DFT results

NaClF (I4/mmm) by r2SCAN meta-GGA (remark: without LO-TO splitting) => ω_max(Γ) 484 1/cm
TiPtS2Se2 (Cm) by rev-vdW-DF2 (remark: without LO-TO splitting) => ω_max(Γ) 402 1/cm
Ba4Sn3O10 (I4/mmm) by GGA-PBEsol (remark: without LO-TO splitting) => ω_max(Γ) 679 1/cm
Ba2SrSiCl2 (Immm) by rVV10 (remark: without LO-TO splitting) => ω_max(Γ) 216 1/cm
In5AlAs6 (P3m1), -0.75% uniaxial strain along [1-100] by r2SCAN meta-GGA (remark: without LO-TO splitting) => ω_max(Γ) 356 1/cm
IrIn6 (P4/mmm), -3% biaxial strain in the (001) plane by GGA-PBEsol (remark: without LO-TO splitting) => ω_max(Γ) 169 1/cm
CsBaIrH6 (F-43m) by r2SCAN meta-GGA (remark: without LO-TO splitting) => ω_max(Γ) 2005 1/cm
AgCuGa2Te3S (Cm) by BEEF-vdW (remark: without LO-TO splitting) => ω_max(Γ) 273 1/cm
I3F (Cmc21) by HSE06+D3 (remark: without LO-TO splitting) => ω_max(Γ) 460 1/cm
YScGe2O7 (C2) by GGA-PBEsol (remark: without LO-TO splitting) => ω_max(Γ) 879 1/cm
ZrWSSe3 (P3m1) by rVV10 (remark: without LO-TO splitting) => ω_max(Γ) 344 1/cm
Ga3P2As (I-4m2) by r2SCAN meta-GGA (remark: without LO-TO splitting) => ω_max(Γ) 372 1/cm
SbF3 (Ama2) by PET-OMAD-S+D3(BJ) (machine-learned potential) (remark: without LO-TO splitting) => ω_max(Γ) 536 1/cm
Nb2V3Ni (R-3m) by PET-OMat-S (machine-learned potential) (remark: without LO-TO splitting) => ω_max(Γ) 341 1/cm
stannite Cu2ZnSiTe4 (I-42m), +0.75% uniaxial strain along [110] by r2SCAN meta-GGA (remark: without LO-TO splitting) => ω_max(Γ) 345 1/cm
lithium hydride (R3m) by r2SCAN meta-GGA (remark: without LO-TO splitting) => ω_max(Γ) 1160 1/cm; vs lab value: LiH (Fm-3m): highest zone-centre phonon 592 cm⁻¹ (zone-centre TO phonon)
PdAu7 (Fm-3m) by GGA-PBEsol (remark: without LO-TO splitting) => ω_max(Γ) 168 1/cm
Ba2CaB2Se4O2 (P-1) by SevenNet-0+D3(BJ) (machine-learned potential) (remark: without LO-TO splitting) => ω_max(Γ) 1280 1/cm
In2GaAlAs3P (Cm), -2% biaxial strain in the (001) plane by r2SCAN meta-GGA (remark: without LO-TO splitting) => ω_max(Γ) 368 1/cm
InAl2NAs2 (Imm2) by GGA-PBEsol (remark: without LO-TO splitting) => ω_max(Γ) 709 1/cm
HfZrZn2 (P4mm) by GGA-PBEsol (remark: without LO-TO splitting) => ω_max(Γ) 190 1/cm
Sn3SiGe4 (Cm), +3% uniaxial strain along [001], other dimensions held by r2SCAN meta-GGA (remark: without LO-TO splitting) => ω_max(Γ) 335 1/cm
In2GaAl2Sb5 (I-4m2) by PET-MAD-S 1.6 (machine-learned potential) (remark: without LO-TO splitting) => ω_max(Γ) 322 1/cm
YInSe2 (R3m) by PET-OMAD-S (machine-learned potential) (remark: without LO-TO splitting) => ω_max(Γ) 198 1/cm
AuAgSn4 (P2/m) by r2SCAN meta-GGA (remark: without LO-TO splitting) => ω_max(Γ) 136 1/cm
InAlGa2TeSe3 (Cm) by rVV10 (remark: without LO-TO splitting) => ω_max(Γ) 351 1/cm
FeCd2Ag (P4/mmm), +3% biaxial strain in the (001) plane by MACE-MPA-0 (machine-learned potential) (remark: without LO-TO splitting) => ω_max(Γ) 175 1/cm
Sc2ZrN3 (Immm) by GGA-PBEsol (remark: without LO-TO splitting) => ω_max(Γ) 556 1/cm
GaAlPSb (R3m) by DFT-LDA (remark: without LO-TO splitting) => ω_max(Γ) 385 1/cm
Sr2ZnNAs (P21/m) by PET-OMat-S (machine-learned potential) (remark: without LO-TO splitting) => ω_max(Γ) 571 1/cm
ScTi5 (P-62m) by GGA-PBEsol (remark: without LO-TO splitting) => ω_max(Γ) 276 1/cm
GeSi4C4Sn (I-4), +1.5% uniaxial strain along [001] by GGA-PBEsol (remark: without LO-TO splitting) => ω_max(Γ) 756 1/cm